| compound | symmetry | case | method | result | lab value |
|---|---|---|---|---|---|
| α-lithium aluminate | R-3m | Cd substitutional on Al, under +1% of biaxial strain in the (0001) plane ({111} on the underlying cubic axes), 7.69% Cd | DFT (PBEsol) | unit cell dimension a 2.831 angstrom; unit-cell edge length c 14.29 angstrom; average nearest-neighbor distance at the 6-coordinate dopant site 2.147 angstrom; volume change per atom 0.952 % | - |
| rock-salt scandium nitride | - | - | DFT (PBE) | unit cell dimension a 4.510 angstrom; mass density 4.268 g/cm³; mean nearest-neighbour (NN) spacing 2.255 angstrom; min. internuclear distance 2.255 angstrom | a = 4.502 Å (rocksalt), density 4.21 g/cm³ (cubic, theoretical density) |
| orthorhombic Al3NPAs | Imm2 | - | DFT (r2SCAN) | unit cell dimension a 3.675 angstrom; unit-cell parameter b 3.678 angstrom; unit-cell edge length c 15.15 angstrom | - |
| body-centered cubic tantalum | - | Mo at a substitutional site, 6.25% Mo | DFT (PBE) | unit cell dimension a 3.310 angstrom; average nearest-neighbor distance at the 8-coordinate dopant site 2.829 angstrom; volume change per atom -0.719 % | - |
| trigonal CdZnS2 | P3m1 | Se substitutional on S (next to 3 Cd and 1 Zn), 1 in 18 | DFT (PBEsol) | unit cell dimension a 3.946 angstrom; unit-cell edge length c 6.553 angstrom; average nearest-neighbor distance at the 4-coordinate dopant site 2.534 angstrom; volume change per atom 0.773 % | - |
| hexagonal MgSe2 | P6_3/mmc | P substitutional on Se, 1 in 16 | DFT (r2SCAN) | unit cell dimension a 4.150 angstrom; unit-cell edge length c 9.846 angstrom; mean nearest-neighbor distance d_NN of the dopant site 2.248 angstrom; volume change per atom -0.929 % | - |
| rhombohedral ZrSiC2 | R3m | As substitutional on C (3-fold site), 1 in 14 | DFT (PBEsol) | unit cell dimension a 3.336 angstrom; unit-cell edge length c 16.98 angstrom; average nearest-neighbor distance at the 3-coordinate dopant site 2.461 angstrom; volume change per atom 3.627 % | - |
| WReO6 | Pmma | Cl substituting for O (site 5 of 5), 1 in 24 | DFT (PBEsol) | unit cell dimension a 5.393 angstrom; unit-cell parameter b 3.753 angstrom; unit-cell edge length c 10.78 angstrom; average nearest-neighbor distance at the 2-coordinate dopant site 2.416 angstrom; volume change per atom 1.592 % | - |
| orthorhombic W2GeSiO8 | Cmmm | - | DFT (PBEsol) | unit cell dimension a 6.415 angstrom; unit-cell parameter b 6.625 angstrom; unit-cell edge length c 5.575 angstrom | - |
| orthorhombic Fe2Ni3Zn | Pmmm | - | DFT (PBEsol) | unit cell dimension a 2.508 angstrom; unit-cell parameter b 3.491 angstrom; unit-cell edge length c 7.522 angstrom | - |
| brownmillerite Sr2In2O5 | Ima2 | P substituting for O (site 3 of 3), 5% P | DFT (PBEsol) | unit cell dimension a 15.42 angstrom; unit-cell parameter b 6.308 angstrom; unit-cell edge length c 5.850 angstrom; average nearest-neighbor distance at the 2-coordinate dopant site 2.488 angstrom; volume change per atom 2.886 % | - |
| W3MoSi8 | P2/m | In substituting for Si (site 1 of 4), 12.5% In | DFT (PBEsol) | unit cell dimension a 4.627 angstrom; unit-cell parameter b 4.561 angstrom; unit-cell edge length c 8.003 angstrom; average nearest-neighbor distance at the 10-coordinate dopant site 2.721 angstrom; volume change per atom 5.502 % | - |
| rhombohedral HgMgSeTe | R3m | - | DFT (PBE) | unit cell dimension a 4.493 angstrom; unit-cell edge length c 21.87 angstrom; mass density 5.620 g/cm³; mean nearest-neighbour (NN) spacing 2.719 angstrom; min. internuclear distance 2.669 angstrom | - |
| Ta3NbS8 | C2/m | P substituting for S (site 3 of 4), 6.25% P | PBE+D3(BJ) | unit cell dimension a 23.79 angstrom; unit-cell parameter b 3.335 angstrom; unit-cell edge length c 5.777 angstrom; average nearest-neighbor distance at the 3-coordinate dopant site 2.461 angstrom; volume change per atom 0.101 % | - |
| Ruddlesden-Popper Ba2ZrO4 | - | - | DFT (PBE) | unit cell dimension a 4.225 angstrom; unit-cell edge length c 13.57 angstrom | a = 4.205, c = 13.587 Å (diffraction) |
| monoclinic TiTaAl6 | C2/m | - | DFT (PBEsol) | unit cell dimension a 9.374 angstrom; unit-cell parameter b 3.820 angstrom; unit-cell edge length c 7.646 angstrom; mass density 5.191 g/cm³; mean nearest-neighbour (NN) spacing 2.697 angstrom; conventional unit cell angle β 114.1 degrees | - |
| Nb2Se3 | P-1 | - | DFT (PBE) | unit cell dimension a 3.441 angstrom; unit-cell parameter b 6.642 angstrom; unit-cell edge length c 9.292 angstrom | - |
| orthorhombic Nb4AsP3 | Pmm2 | - | DFT (r2SCAN) | unit cell dimension a 3.357 angstrom; unit-cell parameter b 3.374 angstrom; unit-cell edge length c 11.54 angstrom | - |
| rhombohedral Zr2CN | R-3m | - | DFT (PBEsol) | unit cell dimension a 3.264 angstrom; unit-cell edge length c 16.00 angstrom; mass density 7.036 g/cm³; mean nearest-neighbour (NN) spacing 2.305 angstrom; min. internuclear distance 2.302 angstrom | - |
| B1 rubidium fluoride | - | - | DFT (PBEsol) | unit cell dimension a 5.609 angstrom | a = 5.652 Å (fcc, 298 K) |
| hexagonal Ag2Ga | P-62m | Sn substitutional on Ga (site 1 of 2), 1 in 9 | DFT (r2SCAN) | unit cell dimension a 7.750 angstrom; unit-cell edge length c 2.964 angstrom; average nearest-neighbor distance at the 11-coordinate dopant site 2.923 angstrom; volume change per atom 2.183 % | - |
| wurtzite gallium phosphide | - | - | DFT (PBE) | unit cell dimension a 3.885 angstrom; unit-cell edge length c 6.399 angstrom; mass density 3.998 g/cm³; mean nearest-neighbour (NN) spacing 2.383 angstrom; min. internuclear distance 2.383 angstrom | GaP (P63mc): a = 3.842, c = 6.335 Å (nanostructure, synchrotron X-ray diffraction); GaP (zincblende, F-43m): density 4.13 g/cm³ (300 K) |
| SnGe3 | P-6m2 | Bi substituting for Sn, 25% Bi | DFT (r2SCAN) | unit cell dimension a 4.185 angstrom; unit-cell edge length c 14.01 angstrom; average nearest-neighbor distance at the 4-coordinate dopant site 2.849 angstrom; volume change per atom 2.843 % | - |
| trigonal Mo2STe3 | P3m1 | Sb substitutional on Te (site 3 of 3), 8.33% Sb | rev-vdW-DF2 | unit cell dimension a 3.424 angstrom; unit-cell edge length c 13.60 angstrom; average nearest-neighbor distance at the 3-coordinate dopant site 2.776 angstrom; volume change per atom -0.912 % | - |